[r²SCAN] LiAuS (No. 70): V/N = 19 Å^3/atom [experiment: volume 18.69 Å³/atom (153 K, diffraction)]
[PBEsol] ScInSe₃ (No. 119), -3% biaxial strain in the (001) plane: V/N = 25 Å^3/atom
[PBE+U] GdNi5As3 (Cmcm): V/N = 15 Å^3/atom
[PBEsol] Sc2InC (P63/mmc) (remark: doubtful): V/N = 18 Å^3/atom
[r²SCAN] layered hexagonal AlN (P63/mmc): V/N = 10 Å^3/atom [experiment: AlN (P63mc): volume 10.43 Å³/atom (diffraction)]
[PBEsol] tetragonal PbTiO₃, +2% biaxial strain in the (110) plane: V/N = 13 Å^3/atom [experiment: unstrained PbTiO3 (P4mm): volume 12.68 Å³/atom (298 K, diffraction)]
[PBE] MgSiSb₂ (No. 166): V/N = 25 Å^3/atom
[PBEsol] MoNiAl₂ (No. 225): V/N = 13 Å^3/atom
[rVV10] ottemannite Sn₂S₃ (No. 62), +3% biaxial strain in the (010) plane: V/N = 26 Å^3/atom [experiment: unstrained Sn2S3 (Pnma): volume 23.34 Å³/atom (diffraction)]
[PBE+D3(BJ)] In₂Ga₂Se₃Te (No. 156): V/N = 28 Å^3/atom
[PET-OMAD-S (machine-learned potential)] PtPd₃Ni₂Si₃ (No. 38), -2% uniaxial strain along [001]: V/N = 13 Å^3/atom
[EAM (force field)] NiAl₃ (No. 166) (remark: doubtful: it relaxed to a cell whose proportions differ from the given one's by over 8%): V/N = 15 Å^3/atom
[PBEsol] rocksalt VN (No. 225): V/N = 9 Å^3/atom [experiment: volume 8.79 Å³/atom (diffraction)]
[SCAN] chalcopyrite CuTlSe₂: V/N = 25 Å^3/atom [experiment: volume 24.81 Å³/atom (diffraction)]
[MACE-MPA-0 (machine-learned potential)] Zr₂Mo₅CrN₈ (No. 10), at 3 GPa: V/N = 10 Å^3/atom
[PBEsol] GeSiO4 (P21/c), +0.5% uniaxial strain along [010]: V/N = 9 Å^3/atom
[MACE-MPA-0 (machine-learned potential)] TaNbCN (No. 123), -1.2% biaxial strain in the (001) plane: V/N = 11 Å^3/atom
[PBEsol] B2 WMo (Pm-3m): V/N = 15 Å^3/atom
[r²SCAN] HfTiNbN₃ (No. 164), +1.5% uniaxial strain along [0001]: V/N = 11 Å^3/atom
[r²SCAN] InLiO (C2/m): V/N = 16 Å^3/atom
[PBE] Co2HfSi2 (I4/mmm): V/N = 13 Å^3/atom
[rev-vdW-DF2] LaIrP (No. 109): V/N = 21 Å^3/atom
[PBEsol+D3(BJ)] Al₂SeS (No. 160): V/N = 22 Å^3/atom
[non-SCC DFTB (tight binding)] stishovite (SiO₂) (No. 136), -3.6% uniaxial strain along [110]: V/N = 7 Å^3/atom [experiment: unstrained SiO2 (P42/mnm): volume 7.77 Å³/atom (300 K, diffraction)]